## Th7Co3 (P63mc)
r2SCAN results
mean Bader basin volume (Th): 27.5 Å³
mean Bader basin volume (Co): 20.1 Å³

## lithium zirconium oxide (Li6Zr2O7) (C2/c)
r2SCAN results
volume: 10.4 Å³/atom
experiment: volume = 10.46 Å³/atom (diffraction)

## Ba2InF7 (P21/c)
r2SCAN results
electron density of states mass: 0.62 m_e
effective density of conduction states at 300 K: 1.2e+19 per cm³
distance to the next conduction band: 0.59 eV
hole density of states mass: 27 m_e
effective density of valence states at 300 K: 3.6e+21 per cm³
distance to the next valence band: 0.00 eV

## potassium sodium yttrium fluoride (KNaY2F8) (Pmmm)
r2SCAN results
energy above hull: 37 meV/atom
cohesive energy: 5.41 eV/atom
density: 3.82 g/cm³

## La3MgAl8 intermetallic (R3m)
r2SCAN results
resistivity times mean free path along worst axis: 25.5 ×10⁻¹⁶ Ω m²

## rubidium yttrium neptunium oxide (Rb2YNpO6) (Fm-3m)
HSE06 results
theoretical band gap: 3.05 eV

## Ba2YO3F (P4/nmm)
r2SCAN results
formation energy: -3.47 eV/atom

## scandium cobalt silicide (Sc2Co2Si) (C2/c)
r2SCAN results
electrons per atom (filled shells, Sc 3d): 1.9
band centre from the Fermi level (filled shells, Sc 3d): -2.05 eV
electrons per atom (filled shells, Co 3d): 8.0
band centre from the Fermi level (filled shells, Co 3d): -1.94 eV
electrons per atom (filled shells, Si 3p): 3.3
band centre from the Fermi level (filled shells, Si 3p): -3.50 eV

## LaIr4Se8 (R-3m)
r2SCAN results
colour CIELAB (L*): 68
colour CIELAB (a*): -1
colour CIELAB (b*): 0.00
colour CIELAB (C*): 1

## Y2PdAgGa4 intermetallic (Amm2)
r2SCAN results
mean Bader basin volume (Y): 15.7 Å³
mean Bader basin volume (Pd): 22.0 Å³
mean Bader basin volume (Ag): 21.5 Å³
mean Bader basin volume (Ga): 18.8 Å³

## SrCoCmO4 (I4mm)
r2SCAN+U results
net moment: 0.00 μB per formula unit

## Mg5Al(OH)13·4H2O (P1)
r2SCAN+rVV10 results
electrons per atom (filled shells, Al 3p): 0.7
band centre from the valence band top (filled shells, Al 3p): -4.87 eV
electrons per atom (filled shells, O 2p): 5.2
band centre from the valence band top (filled shells, O 2p): -3.05 eV
electrons per atom (filled shells, H 1s): 0.3
band centre from the valence band top (filled shells, H 1s): -6.33 eV

## ilmenite NaSbO3 (R-3)
r2SCAN results
mean electron effective mass: 0.42 m_e

## Sr2PdPt2 (Immm)
r2SCAN results
formation energy: -0.84 eV/atom

## AgAlGe2O6 (C2/c)
r2SCAN results
gap slope with pressure: -44.6 meV/GPa
theoretical gap slope with log volume: 2.11 eV
hydrostatic bulk modulus: 47.3 GPa

## Y2CoNiSn4 intermetallic (Pm)
r2SCAN results
nearest neighbours (Ni–Sn): 2.45 Å
nearest neighbours (Co–Sn): 2.47 Å
nearest neighbours (Y–Sn): 3.15 Å

## BaSrSn6 intermetallic (R-3m)
r2SCAN results
electrons per atom (filled shells, Ba 5p): 6.0
band centre from the Fermi level (filled shells, Ba 5p): -13.80 eV
electrons per atom (filled shells, Sn 5s): 1.7
band centre from the Fermi level (filled shells, Sn 5s): -6.88 eV
electrons per atom (filled shells, Sn 5p): 2.7
band centre from the Fermi level (filled shells, Sn 5p): -2.65 eV

## Ba2MgPd3Sn4 intermetallic (P-4m2)
r2SCAN results
remark: metallic, and in good metals electrons carry most of the heat
bulk over shear modulus: 2.63
longitudinal sound speed: 3.71 km/s
transverse sound speed: 1.86 km/s
mean sound speed: 2.09 km/s
Debye temperature: 212 K
minimum lattice thermal conductivity: 0.48 W/(m K)

## Nd5Si3C (P6_3/mcm)
r2SCAN results
interband ε2 (3 eV): 9.5
interband ε2 (5 eV): 9.6

## HfOSe (P2_13)
r2SCAN results
distance to the next valence band: 0.00 eV

## lanthanum vanadium nitride (LaVN3) (P1)
r2SCAN results
bulk over shear modulus: 1.88
longitudinal sound speed: 6.10 km/s
transverse sound speed: 3.41 km/s
mean sound speed: 3.79 km/s
Debye temperature: 482 K
minimum lattice thermal conductivity: 1.3 W/(m K)

## vanadium chromium silicide (V3Cr3Si2) (R32)
r2SCAN results
permittivity at 633 nm (ε1): 0.43
permittivity at 633 nm (ε2): 39

## ScVZn4 intermetallic (F-43m)
r2SCAN results
volume: 15.3 Å³/atom

## CeHCl2 (P6_3/mmc)
r2SCAN+rVV10 results
field gradient Vzz (H): -0.44 ×10²¹ V/m²
field gradient's asymmetry (H): 0.00
quadrupole coupling size (H): 0.030 MHz
highest NQR line (H): 0.023 MHz
field gradient Vzz (Cl): -0.25 ×10²¹ V/m²
field gradient's asymmetry (Cl): 0.09

## Hf4IrGa3 intermetallic (Pmm2)
r2SCAN results
mean Bader basin volume (Hf): 15.2 Å³
mean Bader basin volume (Ir): 25.6 Å³
mean Bader basin volume (Ga): 20.4 Å³

## HfZrTiNi3PdAs4 (Pm)
r2SCAN results
electrons per atom (filled shells, As 4p): 3.8
band centre from the Fermi level (filled shells, As 4p): -4.44 eV

## platinum tin fluoride (PtSnF6) (C2/m)
r2SCAN+rVV10 results
gap slope with pressure: -10.0 meV/GPa
theoretical gap slope with log volume: 0.33 eV
theoretical least direct gap slope with log volume: -0.10 eV
hydrostatic bulk modulus: 33.0 GPa

## lanthanum magnesium manganese germanide (LaMgMnGe2) (I-4m2)
r2SCAN results
absorption of a small sphere in water (400 to 700 nm): 14 μm²/μm³
absorption of a small sphere in water (700 to 1350 nm): 5.6 μm²/μm³

## lithium yttrium uranium fluoride (Li2YUF8) (I-4)
r2SCAN+U results
field gradient Vzz (Y): -2.55 ×10²¹ V/m²
field gradient's asymmetry (Y): 0.00

## lanthanum ruthenium tin boride (LaRu2Sn2B) (P4/mmm)
r2SCAN results
volume: 18.8 Å³/atom

## Ba2Ga2Ge2P (C2/m)
r2SCAN results
band centre from the Fermi level (filled shells, Ge 4s): -8.43 eV
electrons per atom (filled shells, Ge 4p): 3.1
band centre from the Fermi level (filled shells, Ge 4p): -2.92 eV
electrons per atom (filled shells, P 3p): 4.4
band centre from the Fermi level (filled shells, P 3p): -2.50 eV

## magnesium manganese titanium oxide (MgMnTi2O6) (R3)
r2SCAN+U results
electron density of states mass: 20 m_e
effective density of conduction states at 300 K: 2.2e+21 per cm³
distance to the next conduction band of its spin: 0.01 eV
hole mass: 6.3 m_e
hole density of states mass: 6.9 m_e
effective density of valence states at 300 K: 4.5e+20 per cm³